Computed values

formula	space group	experiment	method	result
RbSc(SeO3)2	No. 186	a = 5.593, c = 12.233 Å (298 K, diffraction)	revTPSS	a-axis lattice constant 5.649 Å; lattice constant c 12.537 Å
copper zinc tin sulfide	No. 82	a = 5.427, c = 10.854 Å (kesterite)	HSE06+D3	a-axis lattice constant 5.373 Å; lattice constant c 10.734 Å
Tl2CdSnSe4	No. 121	a = 8.048, c = 6.857 Å (X-ray diffraction)	HSE	a-axis lattice constant 8.202 Å; lattice constant c 6.951 Å
titanium tin carbide MAX phase	-	a = 3.16, c = 13.68 Å	HSE06+D3	a-axis lattice constant 3.091 Å; lattice constant c 13.542 Å
europium trifluoride	No. 62	a = 6.623, b = 7.018, c = 4.396 Å (293 K, X-ray diffraction, on the paper's own axes)	DFT-LDA	a-axis lattice constant 6.517 Å; lattice parameter b 6.900 Å; lattice constant c 4.278 Å
tin hypothiodiphosphate	No. 7	a = 6.523 Å (293 K, X-ray powder diffraction, on the paper's own axes)	GGA-PBEsol	a-axis lattice constant 6.497 Å; lattice parameter b 7.445 Å; lattice constant c 11.133 Å; angle β between lattice vectors a and c 124.45 °
SrCrO4	P21/c	a = 7.065, b = 7.376, c = 6.741 Å (monazite-type, P21/n setting, powder XRD, on the paper's own axes)	revPBE+D3	a-axis lattice constant 6.793 Å; lattice parameter b 7.448 Å; lattice constant c 8.672 Å; angle β between lattice vectors a and c 126.64 °
bixbyite-type thulium sesquisulfide	-	a = 12.489 Å (diffraction)	BLYP	a-axis lattice constant 12.731 Å
chromium diantimonide	No. 58	a = 6.025, b = 6.871, c = 3.271 Å (powder, X-ray diffraction, on the paper's own axes)	vdW-DF-cx	a-axis lattice constant 5.983 Å; lattice parameter b 6.826 Å; lattice constant c 3.265 Å
β-tungsten oxide (W10O29)	-	a = 12.08, b = 3.782, c = 23.62 Å (polycrystal, powder X-ray diffraction, on the paper's own axes)	r2SCAN0	a-axis lattice constant 11.969 Å; lattice parameter b 3.747 Å; lattice constant c 23.575 Å; angle β between lattice vectors a and c 94.18 °
A15 Mo3Al	-	a = 4.96 Å (cP8)	r2SCANh	a-axis lattice constant 4.930 Å
CdCl2-type NiI2	R-3m	a = 3.892 Å (CdCl2 type)	GGA-PBE	a-axis lattice constant 3.966 Å; lattice constant c 21.671 Å